First-principles data

When In5PAs4 in Cm is calculated with PBE+D3, the calculated band gap is 0.00 eV.
When Pb3ZrTi2O9 in Pm is calculated with optB88-vdW (remark: doubtful: it includes the strain energy of another functional's geometry), the formation energy is -2.66 eV/atom.
When NaHZnP2O7 in P-1 is calculated with GGA-PBE, the lattice constant a is 6.589 Å, the lattice constant b is 6.605 Å, the lattice constant c is 6.845 Å, the density is 3.220 g/cm³ and the mean distance to the nearest neighbour is 1.561 Å.
We ran PET-OMAD-S (machine-learned potential) on orthorhombic SrCuO2 and found that its volume is 14.0 Å³/atom.
We ran HSEsol on a two-dimensional (2D) nanosheet of copper(I) iodide (CuI) (uniaxial strain of -3% in the sheet plane, transverse to the shortest primitive vector) and found that its electron affinity is 2.40 eV.
When beta-GaS in P63/mmc (-2.25% biaxial strain in the (0001) plane, other dimensions held) is calculated with PBE+D3(BJ), the energy relative to the unstrained cell is 10.72 meV/atom and the mean in-plane stress, positive in tension is -3.499 GPa.
We ran GGA-PBEsol on SnSiO4 in I-4 ((110) biaxial strain, ε = +1%) and found that its strain normal to the (110) plane is -0.756 %.
We ran GGA-PBE on MgGeZn2O4 in P-42m (remark: doubtful) and found that its electron effective mass is 0.52 m_e.
We ran GGA-PBEsol on Nb2AsP in Imm2 (-1.5% biaxial strain in the (001) plane) and found that its volume is 16.1 Å³/atom.
When SrBaRu2O6 in Fm-3m is calculated with GGA-PBE (remark: doubtful), the magnetic moment is 0.35 μB/atom.
We ran LAK on palladium (Pd) in Im-3m and found that its density of states within about 0.2 eV of the Fermi level is 1.405 states/eV per atom and its mean Fermi velocity is 4.247 10⁵ m/s.
We ran LDA on SrCuOS in Pm (uniaxial strain ε = -2% along [100]) and found that its density of states within about 0.2 eV of the Fermi level is 0.358 states/eV per atom, its energy relative to the unstrained cell is 0.915 meV/atom and its uniaxial stress, positive in tension is -0.827 GPa.
We ran GGA-PBEsol on barium gallate (BaGa2O4) in Cc and found that its density is 5.147 g/cm³, its mean distance to the nearest neighbour is 1.960 Å, its lattice constant a is 5.345 Å, its lattice constant b is 9.297 Å, its lattice constant c is 8.850 Å and its β of the conventional cell is 90.03 °.
We ran HSEsol on rhombohedral lanthanum aluminate and found that its calculated smallest direct gap is 5.526 eV. In the lab, it shows a band gap of 5.6 eV (single crystal, optical measurement).
We ran GFN1-xTB (tight binding) on Si2CGe in R3m (-1.6% biaxial strain in the (0001) plane) and found that its calculated band gap is 0.00 eV.
We ran GGA-PBE on FeNiB2 in Amm2 (+0.75% uniaxial strain along [100]) and found that its lattice constant a is 3.018 Å, its lattice constant b is 2.903 Å, its lattice constant c is 7.335 Å, its density is 7.036 g/cm³, its mean distance to the nearest neighbour is 1.966 Å and its shortest distance from Fe to its first shell of neighbours is 2.114 Å.